Calculated properties

half-Heusler LiZnP
functional: PET-OMAD-S (machine-learned potential)
vL (polycrystal): 6.105 km s⁻¹
shear sound speed (polycrystalline): 3.791 km s⁻¹
Debye temperature from elastic constants: 502.3 K

face-centered tetragonal In
functional: DFT-PBE
Debye temperature from elastic constants: 79.91 K
measured: Debye temperature 112 K (calorimetric, low-temperature limit)

cubic HgTe (F-43m, No. 216), at 4 GPa
functional: DFT-r2SCAN
lattice parameter along the a axis: 6.402 angstrom
crystallographic density Dx: 8.307 g/cm^3
mean NN distance: 2.772 angstrom
minimum distance from Te to its nearest neighbors: 2.772 angstrom
longest Te–neighbour distance in the first coordination sphere: 2.772 angstrom
(V − V0)/V0: -7.812 %
measured: HgTe (zincblende, F-43m) at ambient pressure: a = 6.43 Å (298 K), density 8.076 g/cm³ (300 K)

cubic BaCl₂ (Fm-3m, No. 225)
functional: PBEsol+D3
electron band mass: 0.38 mₑ

cubic VFeSb
functional: PET-OMAD-S (machine-learned potential)
cell volume per atom: 15.6 Å^3/atom

trigonal ordered GaP₀.₅Sb₀.₅ (P3m1, No. 156)
functional: DFT-PBEsol
cell volume per atom: 24.1 Å^3/atom

AgCuAl2 (P-6m2)
functional: vdW-DF-C09
cell volume per atom: 15.0 Å^3/atom

face-centered cubic Pd, -1% biaxial strain in the (001) plane
functional: DFT-r2SCAN
resistivity ρ at 300 K: 9.7 μΩ·cm
measured: unstrained Pd (Fm-3m): resistivity 11 μΩ cm (bulk)

tetragonal ordered Ge₀.₂₅Si₀.₇₅ (P-4m2, No. 115), +1.5% shear strain between [110] and [001]
functional: DFT (LDA)
elastic strain energy: 1.064 meV/atom
τ: 1.111 GPa

rhombohedral TaTiC₂ (R3m, No. 160)
functional: optB88-vdW
average DOS within approximately ±0.2 eV of the Fermi level: 0.353 states/eV per atom
mean Fermi velocity ⟨vF⟩: 4.926 10⁵ m/s

cubic Al (Fm-3m, No. 225), at 3 GPa
functional: EAM (force field)
cell volume per atom: 16.0 Å^3/atom
measured: Al (Fm-3m) at ambient pressure: volume 16.41 Å³/atom (diffraction)

D022 NbAl₃
functional: DFT-PBEsol
crystallographic density Dx: 4.611 g/cm^3
mean NN distance: 2.703 angstrom
lattice parameter along the a axis: 3.823 angstrom
lattice constant c: 8.567 angstrom
mean bond length between the Al site and its 12 nearest neighbours: 2.815 angstrom
measured: a = 3.848, c = 8.615 Å (tetragonal); NbAl3 (tetragonal, I4/mmm): density 4.46 g/cm³ (theoretical density)